crystal	space group	case	theory	result	experimental value
SnCdO2	P4/nmm	at 0.5 GPa	r²SCAN+rVV10	harmonic average of the effective mass of holes over crystal directions 0.616 m₀	-
BeLiSb	P6_3/mmc	-	PET-MAD-S 1.6 (machine-learned potential)	bulk modulus K 41 GPa	-
α-WO3	P4/ncc	-	PET-MAD-S 1.6 (machine-learned potential)	volume 13.6 Å³ per atom	volume = 13.74 Å³/atom (diffraction)
TiHfO4	I-4m2	under biaxial strain of +2% in the (001) plane	GGA-PBEsol	lattice parameter a 3.956 angstrom; c-axis lattice parameter 9.774 angstrom; theoretical density 6.305 g/cm^3; average nearest-neighbor distance 1.985 angstrom; minimum first-shell distance around O 1.954 angstrom; largest O–ligand distance in the first coordination shell 2.110 angstrom	unstrained TiHfO4 (Pbcn): density = 7.21 g/cm³
InHF2	P4/mmm	under biaxial strain of -1.6% in the (001) plane	PET-OMAD-S+D3(BJ) (machine-learned potential)	E(ε) − E(0) 7.062 meV/atom; half-trace of the in-plane stress tensor (compression negative) -4.548 GPa	-
Ga4Al4N5P3	Pm	-0.75% uniaxial strain along [001]	GGA-PBE	volume 14.3 Å³ per atom	-
V3GeSe8	-	two-dimensional structure, +2.4% equibiaxial in-plane strain	LDA	maximum spin magnetic moment on a single atom 0.003 μ_B	-
KYPt2P2	Pmm2	-	GGA-PBE	computed bandgap energy 0.00 eV	-